Simulation summary

HSE06 run on AlScCu₂O₄ (P-3m1) finished: calculated band gap Eg = 3.4 eV
PBE run on Co₉Fe (P-6m2), under 4.5 GPa finished: magnetic moment per atom = 1.6 Bohr magnetons per atom
PBE run on V₂SSe₃ (P3m1), in the unit cell of W₂SSe₃ finished: density of electronic states g(E) within roughly 0.2 eV on either side of the Fermi level = 0.303 states/eV per atom, electron spin polarization in an energy window around EF = -20.09 %, largest single-site spin moment (m_max) = 1.222 μB
GFN1-xTB (tight binding) run on zincblende indium(III) arsenide (F-43m), (110)-plane biaxial strain: +3% (remark: without LO-TO splitting) finished: highest optical phonon frequency at Γ = 217 1/cm [lab value: unstrained InAs (F-43m): highest zone-centre phonon 217 cm⁻¹ (at room temperature, by Raman scattering)]
SevenNet-l3i5 (machine-learned potential) run on PbCdSe2 (R3m) finished: elastic constant C11 = 43.16 GPa, elastic constant C12 = 26.50 GPa, elastic constant C13 = 28.85 GPa, elastic constant C33 = 62.18 GPa, elastic constant C44 = -0.36 GPa
PBE+D3(BJ) run on SnHfS₄ (P-3m1), under 1 GPa finished: min. optical phonon freq. at Γ (imag. as negative) = 29.70 1/cm, mean clamped-ion dielectric constant = 8.641, orientationally averaged refractive index in the long-wavelength limit = 2.940
LDA run on GeSn (Fm-3m) finished: mean atomic volume = 23 Å3/atom
rev-vdW-DF2 run on HfSi₄C₃Ge₂ (R3m) finished: heat of formation = 0.0 eV atom⁻¹
PBEsol run on MnFeAsCl (P3m1), at 4 GPa finished: calculated band gap Eg = 0.0 eV
PBEsol run on chalcopyrite zinc germanium diarsenide (I-42d), (110)-plane biaxial strain: -0.5% finished: mean atomic volume = 22 Å3/atom [lab value: unstrained ZnGeAs2 (I-42d): volume 22.40 Å³/atom (diffraction)]
vdW-DF-cx run on hcp Tc (P63/mmc), +2.4% uniaxial strain along [1-100] (remark: doubtful) finished: E_strain = 8.620 meV atom⁻¹
MACE-MPA-0 (machine-learned potential) run on VZrSiN (R3m) finished: heat of formation = -0.8 eV atom⁻¹
PET-OMat-S (machine-learned potential) run on InNiCuAg (F-43m) finished: heat of formation = 0.1 eV atom⁻¹
WC run on CaPbF4 (R-3m), +2% biaxial strain in the (0001) plane, other dimensions held finished: E_strain = 6.981 meV atom⁻¹, average in-plane stress (σxx + σyy)/2 (tensile > 0) = 3.546 GPa
SevenNet-0 (machine-learned potential) run on hafnium titanate (I4₁/a) finished: energy difference ΔE with respect to the P-4m2 phase = -108.1 meV atom⁻¹
rigid-ion Morse (force field) run on BST 50/50 (Pm) (remark: doubtful) finished: mean atomic volume = 12 Å3/atom
r2SCAN+rVV10 run on PtCrO2 (C2/m), +3% uniaxial strain along [001] finished: calculated band gap Eg = 0.0 eV
r2SCAN run on VZr₃C₄ (Pm-3m) finished: density of electronic states g(E) within roughly 0.2 eV on either side of the Fermi level = 0.327 states/eV per atom, Hill-averaged shear modulus GH = 175.1 GPa, Young's modulus (Voigt–Reuss–Hill average) = 421.7 GPa, elastic constant C11 = 484.8 GPa, elastic constant C12 = 114.0 GPa, elastic constant C44 = 168.6 GPa
LDA run on NiPd (R-3m) finished: density of electronic states g(E) within roughly 0.2 eV on either side of the Fermi level = 1.632 states/eV per atom, mean magnitude of the group velocity on the Fermi surface = 2.910 10⁵ m/s, electron spin polarization in an energy window around EF = -70.32 %, largest single-site spin moment (m_max) = 0.748 μB
HSE06 run on WSTe, free-standing 2D crystal (remark: doubtful) finished: CBM depth below vacuum = 2.8 eV
HSE06 run on Mn₂SeTe (P2/m) finished: largest single-site spin moment (m_max) = 4.482 μB
LDA run on GeSiN2O (P21), -1.2% biaxial strain in the (001) plane (remark: doubtful) finished: directionally averaged hole effective mass (harmonic mean) = 1.721 m_0
MACE-MPA-0 (machine-learned potential) run on Cs2MnSnTe4 (Fddd), +3.6% uniaxial strain along [010] finished: mean atomic volume = 45 Å3/atom [lab value: unstrained Cs2MnSnTe4 (Fddd): volume 41.67 Å³/atom (diffraction)]
PBEsol run on β-germanium(IV) nitride, (0001)-plane biaxial strain: -1.5% finished: cell parameter a = 7.936 Å, unit-cell parameter c = 3.108 Å, ρ_calc = 5.367 g/cm³, nearest-neighbor distance averaged over all atoms = 1.824 Å, minimum first-shell coordination distance d_min of N = 1.817 Å, longest N bond length in the first coordination shell = 1.834 Å [lab value: unstrained Ge3N4 (rhombohedral, R-3): density 5.25 g/cm³ (pycnometry); unstrained Ge3N4 (β, P63/m): a = 8.028, c = 3.077 Å]